| Compound | Symmetry | Case | Theory | Remark | Volume [Å³ per atom] | observed |
|---|---|---|---|---|---|---|
| rhombohedral HfCr3C2N2 | R-3m | - | HSE06 hybrid DFT | not the ground state; doubtful | 10.0 | - |
| monoclinic antimony(III) oxide | P21/m | at p = 4 GPa | PET-OMat-S+D3(BJ) (machine-learned potential) | - | 15.3 | Sb2O3 (Fd-3m) at ambient pressure: volume = 17.10 Å³/atom (diffraction) |
| Zr2Ti4GeAs2 | Amm2 | - | DFT (PBEsol) | - | 17.2 | - |
| C2H8N2 | P21/c | - | r²SCAN+D3(BJ) | - | 6.8 | volume = 7.19 Å³/atom (296 K, diffraction) |
| orthorhombic Cs2PdSe2 | Immm | - | r2SCAN meta-GGA | - | 32.8 | - |
| orthorhombic Cs2CuVO4 | Cmc21 | - | PBE+U | - | 21.1 | - |
| orthorhombic lithium orthotantalate | Pmn21 | - | PET-OMat-S (machine-learned potential) | - | 11.6 | Li3TaO4 (C2/c): volume = 9.43 Å³/atom (293 K, diffraction) |
| Na2VS2F | C2/m | at 8 GPa | MACE-MPA-0 (machine-learned potential) | - | 14.6 | - |
| rhombohedral AlGa4NAs4 | R3m | - | r2SCAN meta-GGA | - | 20.2 | - |
| trigonal Sn3S4Te2 | P3m1 | - | r²SCAN+D3(BJ) | - | 26.0 | - |
| cubic Ta6PtAl | Pm-3 | - | r2SCAN meta-GGA | - | 17.3 | - |
| tetragonal In2B3N3P2 | I-4m2 | - | r2SCAN meta-GGA | - | 13.1 | - |